Within SevenNet-0 (machine-learned potential), monoclinic Ba$_2$LaNbO$_6$ (C2/m, #12) (-1.6% biaxial strain in the (010) plane) is found to have a volume per atom of 16.4 Å^3/atom. As measured, unstrained Ba2LaNbO6 (C2/m) has a volume of 16.10 Å³/atom (diffraction).
trigonal CdZnTe$_2$ (P3m1, #156) (+1.6% uniaxial strain along [1-100]) was studied in SevenNet-l3i5 (machine-learned potential), where its volume per atom equals 33.2 Å^3/atom.
tetragonal Pb$_5$SeTe$_4$ (I4/mmm, #139) was studied in DFT-r2SCAN, where its formation enthalpy equals -0.53 eV/atom.
Within DFT-PBE, tetragonal Ta$_2$O$_5$ (I4/mmm, #139) (at 5 GPa) is found to have a volume per atom of 18.6 Å^3/atom. In the lab, Ta2O5 (Pmmm) at ambient pressure shows a volume of 12.73 Å³/atom (diffraction).
Within WC, rhombohedral Li$_8$TiO$_6$ (R$\bar{3}$, #148) is found to have a calculated smallest direct gap of 3.510 eV.
monoclinic Ni$_4$GeSi$_3$ (Pm, #6) was studied in DFT-PBEsol (remark: doubtful: it includes the strain energy of another functional's geometry), where its formation enthalpy equals -0.52 eV/atom.
wurtzite GaAs (P63mc) was studied in optB88-vdW (remark: doubtful), where its Voigt–Reuss–Hill shear modulus equals 35.50 GPa, its modulus of elasticity (Hill average) equals 88.24 GPa, its c$_{11}$ equals 113.4 GPa, its c$_{12}$ equals 40.52 GPa, its c$_{13}$ equals 19.79 GPa and its c$_{33}$ equals 128.0 GPa. Experimentally, GaAs (F-43m) has a shear modulus of 46.6 GPa and a Young's modulus of 118 GPa.
tetragonal ZrFe$_4$Al$_8$ (I4/mmm, #139) (spins ferromagnetic) was studied in LAK, where its calculated bandgap energy equals 0.00 eV.
tetragonal Sr$_2$ZrPbO$_6$ (P4mm, #99) was studied in DFT-PBE, where its mass density equals 6.178 g/cm^3, its mean nearest-neighbour (NN) spacing equals 2.201 Å, its a-axis lattice constant equals 4.204 Å, its cell length c equals 8.664 Å and its average distance from the Pb site to its 6 nearest neighbors equals 2.168 Å.
Within DFT-r2SCAN, L21 MnCo$_2$Si is found to have a density of states within about 0.2 eV of the Fermi energy of 0.287 states/eV per atom, an average v$_F$ of 5.605 10⁵ m/s, a spin polarisation of the electronic states near the Fermi level of 98.60 % and a largest on-site spin moment of 3.095 μB. Measurements on it find an ordered moment of 3.6 μB (L21, for Mn).
orthorhombic PdSeS (Pca2$_1$, #29) (+1.12% shear strain between [010] and [001]) was studied in DFT-PBEsol, where its mean nearest-neighbour (NN) spacing equals 2.278 Å, its d$_{min}$(Pd–first shell) equals 2.326 Å and its longest Pd–X distance (X = first-shell neighbor) equals 2.448 Å.
tetragonal TlInBi$_2$ (P4/mmm, #123) was studied in PET-MAD-S 1.6 (machine-learned potential), where its c$_{11}$ equals 24.47 GPa, its c$_{12}$ equals 33.30 GPa, its c$_{13}$ equals 20.11 GPa, its c$_{33}$ equals 38.88 GPa and its c$_{44}$ equals 5.31 GPa.